Simulation summary

Q: What does DFT (PBEsol) give for a neutral Al self-interstitial in orthorhombic Al5 As7 Ga2 [Imm2] (28-atom cell)?
A: The theoretical E_gap (HOMO-LUMO) is 0.000 eV.

Task: estimate the vdW-DF3-opt2 result for a (10-10) slab of trigonal dititanium carbide [P-3m1] (10.5 Å film).
Answer: work function Φ 3.09 eV

Task: estimate the r2SCAN+rVV10 result for the (001) surface of SrOsO3 [C2/m] (8.2 Å film).
Answer: E_surf 1.10 J/m²

Task: estimate the r2SCAN+rVV10 result for a (001) slab of monoclinic Nb2 Ni7 [C2/m] (5.9 Å film).
Answer: E_surf 2.96 J/m²

Q: What does DFT-LDA give for tetragonal Ge1 Pd5 Si1 Y2 [P4mm]?
A: The D(E) averaged from about 0.4 eV below to about 0.4 eV above E_F is 0.352 states/eV per atom and the Y2Pd5Si2–Y2Pd5Ge2 mixing energy (P4/mmm endmembers as reference) is -1.887 meV per atom.

Q: What does r2SCAN meta-GGA give for a (10-10) slab of hexagonal Al1 As3 In2 [P63mc] (7.3 Å film)?
A: The electron affinity χ is 3.87 eV.

Task: estimate the r2SCAN meta-GGA result for a (100) slab of tetragonal Cr1 V7 [I4/mmm] (4.2 Å film).
Answer: work function Φ 4.71 eV

Task: estimate the DFT-LDA result for a (001) slab of orthorhombic Co1 Hf1 Si1 [Pnma] (14.0 Å film) (remark: doubtful: it includes the strain energy of another functional's geometry).
Answer: E_surf 3.01 J/m²

Task: estimate the r2SCAN+D3(BJ) result for a (100) slab of orthorhombic As4 Ga1 In4 Sb1 [Imm2] (8.6 Å film).
Answer: ionization potential 4.86 eV

Q: What does MACE-MPA-0 (machine-learned potential) give for monoclinic Ge1 O4 Si3 Sr12 [Pm]?
A: The bulk elastic modulus is 49 GPa.

Task: estimate the MS0 result for a (100) slab of monoclinic Ag2 Ca4 Sr1 [P21/m] (7.7 Å film).
Answer: work function Φ 3.01 eV

Task: estimate the optPBE-vdW result for a (100) slab of tetragonal As1 Cu1 Pd6 [I4/mmm] (10.1 Å film) (remark: doubtful: it includes the strain energy of another functional's geometry).
Answer: E_surf 1.31 J/m²

Task: estimate the r2SCAN meta-GGA result for W7MoN8 [P2].
Answer: D(E) averaged from about 0.4 eV below to about 0.4 eV above E_F 0.499 states/eV per atom

Task: estimate the vdW-DF-C09 result for trigonal Ge1 Mn9 Si2 [P-3m1] (remark: doubtful: it includes the strain energy of another functional's geometry).
Answer: Mn3Ge–Mn3Si mixing energy (Pm-3m endmembers as reference) 52.05 meV per atom

Q: What does optB88-vdW give for hexagonal Ba1 Pt1 Zn1 [P63/mmc]?
A: The D(E) averaged from about 0.4 eV below to about 0.4 eV above E_F is 0.436 states/eV per atom.

Task: estimate the HSE06 hybrid DFT result for orthorhombic Cd1 Mg2 Te4 Zn1 [Pmm2].
Answer: lattice constant a 4.524 Å, b 9.075 Å and c 6.411 Å

Q: What does DFT-LDA give for a Si dopant on an Al site (13-fold site) in hexagonal Al10 Mn3 [P63/mmc] (1 in 20)?
A: The D(E) averaged from about 0.4 eV below to about 0.4 eV above E_F is 0.529 states/eV per atom, the spin polarisation near the Fermi level is 1.70 %, the total magnetic moment per cell is 7.306 Bohr magnetons and the largest atomic spin magnetic moment is 1.512 Bohr magnetons.

Task: estimate the r2SCAN meta-GGA result for a neutral Pd vacancy (next to 12 Pd) in MoPd4 [R-3m] (35-atom cell, Pd-rich).
Answer: formation energy E_f 1.39 eV

Task: estimate the DFT (PBEsol) result for a (001) slab of tetragonal Al1 Ta2 [I41/amd] (6.5 Å film).
Answer: work function Φ 4.57 eV

When Co (fcc, Fm-3m) is measured, the work function is 5 eV.
Q: What does DFT (PBEsol) give for the (111) surface of Co [Fm-3m] (10.0 Å film)?
A: The work function Φ is 5.18 eV.

Experiment gives SnS (orthorhombic (GeS-type, Pnma)) an electron affinity of 3.78 eV ((100) face, photoemission plus optical absorption).
Task: estimate the DFT (PBEsol) result for the (100) surface of SnS [P4/nmm] (10.4 Å film).
Answer: electron affinity χ 3.87 eV

Q: What does r2SCAN meta-GGA give for a (100) slab of monoclinic F5 Ni1 Y1 [C2/c] (8.1 Å film) (remark: not the ground state)?
A: The E_surf is 0.94 J/m².

Task: estimate the r2SCAN+rVV10 result for a neutral Se vacancy (site 1 of 3) in monoclinic Pb5 Se3 Sn1 Te3 [Cm] (36-atom cell, from the pure elements).
Answer: formation energy E_f 2.69 eV

Task: estimate the DFT (PBEsol) result for CsKSiH6 [F-43m].
Answer: frequency of the lowest Γ-point optical mode (negative values denote imaginary frequencies) 84.85 1/cm

Task: estimate the HSE06 hybrid DFT result for an Au dopant on a Ru site in tetragonal Ni2 Ru1 W1 [I-4m2] (1 in 8).
Answer: D(E) averaged from about 0.4 eV below to about 0.4 eV above E_F 0.492 states/eV per atom

Task: estimate the DFT (PBEsol) result for Mn6Fe3Co2Ni [Cm].
Answer: D(E) averaged from about 0.4 eV below to about 0.4 eV above E_F 1.322 states/eV per atom and Mn2FeNi–Mn2FeCo mixing energy (Cm endmembers as reference) 0.286 meV per atom

Task: estimate the DFT (PBEsol) result for Ni2PtF8 [C2/m] (remark: not the ground state).
Answer: V/N 11.6 Å³ per atom

Q: What does r2SCAN meta-GGA give for the (11-20) surface of Ca2Cu2AsSb [P-6m2] (8.6 Å film)?
A: The ionization potential is 4.01 eV.

Q: What does SevenNet-0 (machine-learned potential) give for tetragonal La3 N3 Ni2 P2 [I4/mmm]?
A: The single-crystal elastic constant C44 is 58.32 GPa, the isotropic Poisson ratio (VRH) is 0.347, the polycrystalline longitudinal sound velocity is 5.598 km/s, the transverse acoustic velocity v_T in polycrystalline form is 2.711 km/s and the Debye temperature (elastic) is 365.6 K.

Q: What does HSEsol give for a (11-20) slab of trigonal K1 Li2 Lu1 Sb2 [P-3m1] (9.2 Å film)?
A: The theoretical bandgap is 1.37 eV.

Task: estimate the rVV10 result for an As dopant on a Sb site (site 2 of 3) in trigonal S1 Sb1 [P-3m1] (1 in 24).
Answer: energy of substitution 0.40 eV

Q: What does DFT (PBEsol) give for a (001) slab of monoclinic nickel tungstate [P21/c] (7.5 Å film) (remark: doubtful: the cell's symmetry or starting geometry may have kept it from a lower structure)?
A: The ionization potential is 6.08 eV.